At the DFT (PBEsol) level, CaSn₂S₃ in P3̄m1 shows a volume per atom of 23.7 A^3/atom.
According to PET-OMAD-S+D3(BJ) (machine-learned potential), KLiBe₂Sb₂ in P3̄m1 has a volume per atom of 20.0 A^3/atom.
At the PET-OMat-S (machine-learned potential) level, CaZn2P2 in P-3m1 (-1.5% biaxial strain in the (0001) plane) shows a volume per atom of 19.0 A^3/atom. In experiments on unstrained CaZn2P2 (P-3m1), the volume is 19.31 Å³/atom (diffraction).
According to PET-OMAD-S (machine-learned potential), Cs3KPt2H4 in P-4m2 has a volume per atom of 27.5 A^3/atom.
At the HSE06 hybrid DFT level, AgHg₂BS₄ in Pmn2₁ shows a volume per atom of 20.9 A^3/atom.
According to rSCAN, GeSiO4 in I-4 has a volume per atom of 15.4 A^3/atom.
According to r2SCAN meta-GGA, V₆IrNi in Pm3̄ has a volume per atom of 13.0 A^3/atom.
At the DFT-LDA level, beta-HgS in F-43m shows a volume per atom of 24.2 A^3/atom. Experiment gives it a volume of 25.05 Å³/atom (diffraction).
At the HSE06 hybrid DFT level, MgNi₂Al in P4/mmm shows a volume per atom of 12.8 A^3/atom.
According to r2SCAN+rVV10, Ba₂PtO₄ in Pbam has a volume per atom of 15.9 A^3/atom.
At the mBEEF level, Cr2Zn in I4/mmm (remark: not the ground state; doubtful) shows a volume per atom of 12.1 A^3/atom.
According to MS-PBEl, Si₅C₃ in I4̄2m (under uniaxial strain of +1.5% in the [001] direction) has a volume per atom of 12.7 A^3/atom.
According to r2SCAN+D4, Zn5Se4Te in I-4m2 has a volume per atom of 23.6 A^3/atom.
According to DFT (PBEsol), TaPtZn₂ in P4mm has a volume per atom of 14.7 A^3/atom.
At the DFT (PBEsol) level, MgZrNi2 in Immm shows a volume per atom of 14.7 A^3/atom.
At the PET-OMat-S (machine-learned potential) level, Mg₂ZnC₃N₆ in C2/m shows a volume per atom of 11.1 A^3/atom.
At the DFT (PBEsol) level, ScAlN₂ in P3m1 (at 2.5 GPa) shows a volume per atom of 12.1 A^3/atom.
At the SCAN+rVV10 level, MoPtCu in P6̄m2 shows a volume per atom of 13.7 A^3/atom.
At the r2SCAN meta-GGA level, Sc3As2 in R-3m shows a volume per atom of 22.5 A^3/atom. In experiments on Sc3As2 (Pnma), the volume is 20.49 Å³/atom (diffraction).
At the r2SCAN meta-GGA level, BaRh₂Mg₃ in P6/mmm shows a volume per atom of 22.1 A^3/atom.
At the PET-MAD-S 1.6 (machine-learned potential) level, Cu2ZnI4 in I-42m (+2% uniaxial strain along [100]) shows a volume per atom of 31.2 A^3/atom.
At the r2SCAN+rVV10 level, Al₂Se₃ in Cc (under biaxial strain of -2% in the (001) plane) shows a volume per atom of 24.0 A^3/atom. Measurements on unstrained Al2Se3 (Cc) find a volume of 24.63 Å³/atom (diffraction).
According to HSE06 hybrid DFT, Ca8AgAu3 in P422 has a volume per atom of 30.7 A^3/atom.
At the PET-OMAD-S (machine-learned potential) level, Zr₂VB₄ in Immm shows a volume per atom of 10.8 A^3/atom.
At the r2SCAN meta-GGA level, CaGa2Si2 in P-3m1 shows a volume per atom of 20.9 A^3/atom.
At the DFT (PBEsol) level, EuMn₂P₂ in P3̄m1 shows a volume per atom of 16.3 A^3/atom.
At the r2SCAN meta-GGA level, CsRb₃Pd₂H₈ in P4̄ shows a volume per atom of 22.0 A^3/atom.
At the SevenNet-0+D3(BJ) (machine-learned potential) level, Cd₂SeTe in I4̄2d (at 0.5 GPa) shows a volume per atom of 31.2 A^3/atom.
At the vdW-DF-cx level, Zr₂Mo in C2/m shows a volume per atom of 19.5 A^3/atom.
According to DFT (PBEsol), TiPtNiZn in I4̄m2 has a volume per atom of 13.3 A^3/atom.
According to r2SCAN+D3(BJ), AsNS₂F₆ in C2/m (at 1.5 GPa) has a volume per atom of 14.4 A^3/atom.
According to TPSS, InPb in P4/mmm has a volume per atom of 28.6 A^3/atom.